According to DFT-PBEsol, PtAl3 (space group P-6m2) has a V/N of 15.6 A^3/atom.
At the DFT (LDA) level, half-Heusler TiNiSi (-1.2% uniaxial strain along [001]) shows a V/N of 13.6 A^3/atom. Measurements on unstrained TiNiSi (Pnma) find a volume of 13.19 Å³/atom (diffraction).
At the DFT-r2SCAN level, 2H-Ag shows a V/N of 17.3 A^3/atom. As measured, it has a volume of 17.81 Å³/atom (diffraction).
According to DFT-PBEsol, rhombohedral NaInSe₂ (space group R3̄m) (at 4 GPa) has a V/N of 22.0 A^3/atom. When NaInSe2 (R-3m) at ambient pressure is measured, the volume is 23.79 Å³/atom (diffraction).
At the DFT-r2SCAN level, B3 AlP (+1% biaxial strain in the (001) plane) shows a V/N of 20.7 A^3/atom.
At the DFT-PBEsol level, LiI (space group Fm-3m) (-2% uniaxial strain along [001]) shows a V/N of 25.4 A^3/atom. As measured, unstrained LiI (Fm-3m) has a volume of 27.00 Å³/atom (diffraction).
According to DFT-r2SCAN, RhCu (space group P3m1) has a V/N of 12.8 A^3/atom.
At the DFT-r2SCAN level, zinc-blende CdTe (space group F-43m) (+3.6% biaxial strain in the (001) plane) shows a V/N of 35.9 A^3/atom. When unstrained CdTe (F-43m) is measured, the volume is 34.01 Å³/atom (diffraction).